{"compound": "HfZr5N6", "space_group": "No. 187", "system": "Pb_Zr center (site 1 of 3), 1/20 substitution", "method": "PBEsol", "ΔE_sub [eV]": 7.12}
{"compound": "Pb5CdS6", "space_group": "No. 164", "system": "(10-10) slab, thickness t = 10.7 Å", "method": "MS-PBEl", "remark": "doubtful: it includes the strain energy of another functional's geometry", "specific surface energy [J m-2]": 0.32}
{"compound": "BaCuSi2P3", "space_group": "P21/m", "system": "La substituting for Ba, 1 in 6", "method": "PET-OMat-S+D3(BJ) (machine-learned potential)", "ΔE_sub [eV]": 0.19}
{"compound": "YAu2Al2", "space_group": "No. 139", "system": "(100) slab, thickness t = 10.2 Å", "method": "PBEsol", "vacuum work function [eV]": 4.35}
{"compound": "Pt5Ag6", "system": "(100) surface slab, around 9 Å thick, {211} surface in the parent cubic setting, substitutional Au on the outermost Pt sites", "method": "PBEsol", "DOS within ~0.2 eV of E_F [states/eV per atom]": 0.432}
{"compound": "SrSeV2O8", "space_group": "No. 12", "method": "PBEsol", "remark": "doubtful: two programs disagree under PBEsol", "k at 589 nm": 0.007, "k at 193 nm": 1.684}
{"compound": "Ag6Cu", "space_group": "R-3", "method": "MACE-MPA-0 (machine-learned potential)", "mean atomic volume [Å3/atom]": 17.3}
{"compound": "TaNb2Mo3", "space_group": "No. 51", "method": "HSE12s+SOC", "DOS within ~0.4 eV of E_F [states/eV per atom]": 0.654}
{"compound": "InGa3N2As2", "space_group": "No. 6", "system": "neutral In_As center (next to 3 Ga and 1 In), relative to the pure elements, supercell of 32 atoms", "method": "HSE06", "remark": "doubtful: it includes the strain energy of another functional's geometry", "ΔE_f [eV]": 2.61}
{"compound": "Zr3S", "space_group": "No. 82", "method": "PBEsol", "mean atomic volume [Å3/atom]": 18.7}
{"compound": "skippenite (Bi2Se2Te)", "system": "Lu_Bi center, 1/14 substitution", "method": "SCAN0", "calculated width of the largest electronic gap close to E_F [eV]": 1.995, "calculated energy separation between the highest filled and lowest empty states [eV]": 1.995, "observed": "undoped Bi2Se2Te (alloy, R-3m): band gap 0.25 eV (ARPES at 10-80 K)"}
{"compound": "beta1-trinickel silicide", "system": "(311) slab, thickness t = 6.3 Å", "method": "LDA", "vacuum work function [eV]": 4.93}
{"compound": "LaPdGe2Si", "space_group": "No. 107", "method": "HLE17", "calculated energy gap [eV]": 0.00}
{"compound": "ZrNb3Al2C2", "space_group": "No. 156", "method": "optB88-vdW", "remark": "doubtful: it includes the strain energy of another functional's geometry", "ΔE_f [eV/atom]": -0.64}
{"compound": "MgSc6HfN8", "space_group": "No. 12", "system": "neutral V_N center (next to 1 Mg and 5 Sc), relative to the pure elements, supercell of 48 atoms", "method": "PET-OMAD-S (machine-learned potential)", "ΔE_f [eV]": 3.57}
{"compound": "Sb2Ga2O4SeS", "space_group": "No. 107", "method": "vdW-DF2", "remark": "doubtful: it includes the strain energy of another functional's geometry", "ΔE_f [eV/atom]": -1.05}